Calculated properties

- Bi3SbTe6 (Pm, No. 6): HSE06 calculated band gap 0.70 eV
- MgZnO2 (R-3m), -1.5% uniaxial strain along [11-20]: rigid-ion Morse (force field) energy relative to the unstrained cell 1.834 meV/atom, uniaxial stress, positive in tension -4.266 GPa
- tetragonal BaTiO3 (P4mm): SevenNet-l3i5+D3(BJ) (machine-learned potential) volume 13.1 Å³ per atom [expt.: volume = 12.81 Å³/atom (298 K, diffraction)]
- SnPtSe4, sheet, on the lattice of SnPtS4: PBE ionization potential 5.15 eV
- Ba2InSbSe5 (Cmc2_1, No. 36), +2.25% [001] uniaxial strain: PBE0@PBE calculated smallest direct gap 2.683 eV
- Pb2CoZnS4 (P4/mmm, No. 123): PBE+U (remark: doubtful) largest spin moment on one atom 1.297 μB
- α-SnO, +2.4% (001) biaxial strain: r2SCAN+D3(BJ) energy relative to the unstrained cell 10.67 meV/atom, mean in-plane stress, positive in tension 4.213 GPa
- ordered Si1.5Ge0.5C (Imm2, No. 44), -3% (001) biaxial strain: PBEsol density of states within about 0.2 eV of the Fermi level 0.137 states/eV per atom, mean in-plane stress, positive in tension -9.539 GPa